| formula | symmetry | system | theory | remark | result | measured |
|---|---|---|---|---|---|---|
| CdCrSTe | P3m1 | - | revPBE | - | average DOS within approximately ±0.2 eV of the Fermi level 0.538 states/eV per atom; ⟨vF⟩ 3.474 10⁵ m/s; spin polarization near the Fermi level 2.77 %; maximum site-projected spin moment 3.142 Bohr magnetons | - |
| Ni | Im-3m | - | r2SCAN meta-GGA | - | average DOS within approximately ±0.2 eV of the Fermi level 1.207 states/eV per atom; ⟨vF⟩ 3.633 10⁵ m/s; spin polarization near the Fermi level -74.34 %; maximum site-projected spin moment 0.739 Bohr magnetons | Ni (Fm-3m): ordered moment = 0.62 μB (for Ni, neutron scattering) |
| CoFe | R-3m | - | DFT-LDA | - | average DOS within approximately ±0.2 eV of the Fermi level 1.106 states/eV per atom; ⟨vF⟩ 2.912 10⁵ m/s; spin polarization near the Fermi level -70.90 %; maximum site-projected spin moment 2.594 Bohr magnetons | CoFe (Pm-3m): ordered moment = 2.9 μB (for Fe) |
| Ga2Zn | P4/mmm | - | r2SCAN meta-GGA | doubtful | average DOS within approximately ±0.2 eV of the Fermi level 0.285 states/eV per atom; ⟨vF⟩ 13.40 10⁵ m/s | - |
| CaMgTi2P4 | P4/mmm | - | GGA-PBE | - | average DOS within approximately ±0.2 eV of the Fermi level 0.327 states/eV per atom; Hill-averaged shear modulus GH 50.50 GPa; VRH Young's modulus 127.6 GPa; elastic constant C11 193.0 GPa; elastic constant C12 33.81 GPa; elastic constant C13 36.86 GPa | - |
| SeTeZr | P-6m2 | at the lattice parameters of MoSeTe | GGA-PBE | - | average DOS within approximately ±0.2 eV of the Fermi level 0.751 states/eV per atom | - |
| CSiSnZr | P3m1 | - | AM05 | - | average DOS within approximately ±0.2 eV of the Fermi level 0.548 states/eV per atom | - |
| As2IrKMn | I-4m2 | - | GGA-PBEsol | - | average DOS within approximately ±0.2 eV of the Fermi level 0.358 states/eV per atom; spin polarization near the Fermi level -20.77 %; maximum site-projected spin moment 2.270 Bohr magnetons | - |
| As3BiGa2In2 | P3m1 | - | GGA-PBEsol | - | average DOS within approximately ±0.2 eV of the Fermi level 0.136 states/eV per atom | - |
| Ga2In4LuY | Pmm2 | +1% (001) biaxial strain | GGA-PBEsol | - | average DOS within approximately ±0.2 eV of the Fermi level 0.405 states/eV per atom; strain-induced change in total energy 1.440 meV per atom; average in-plane stress (tensile positive) 1.220 GPa | - |
| yttrium palladium borocarbide | I4/mmm | - | LAK | - | average DOS within approximately ±0.2 eV of the Fermi level 0.422 states/eV per atom | - |
| FeMnO6Sr2 | P4/mmm | - | r2SCAN meta-GGA | - | average DOS within approximately ±0.2 eV of the Fermi level 0.099 states/eV per atom; spin polarization near the Fermi level 65.77 %; maximum site-projected spin moment 3.278 Bohr magnetons | - |
| TiS2 | P-3m1 | -2.4% uniaxial strain along [1-100] | AM05 | - | average DOS within approximately ±0.2 eV of the Fermi level 0.206 states/eV per atom; ⟨vF⟩ 3.761 10⁵ m/s | - |
| LaSc | P4/mmm | (001) biaxial strain, ε∥ = +2%, ε⊥ = 0 | DFT-LDA | - | average DOS within approximately ±0.2 eV of the Fermi level 1.090 states/eV per atom; ⟨vF⟩ 3.968 10⁵ m/s | - |
| C3GeSi3Sn | P3m1 | uniaxially strained by +1.6% along [11-20] | GGA-PBE | - | average DOS within approximately ±0.2 eV of the Fermi level 0.122 states/eV per atom; strain-induced change in total energy 2.291 meV per atom; uniaxial stress (tension positive) 3.257 GPa | - |
| Zr2TiNbC2Si2 | Pmm2 | +1.6% biaxial strain in the (010) plane | MS2 | - | average DOS within approximately ±0.2 eV of the Fermi level 0.521 states/eV per atom | - |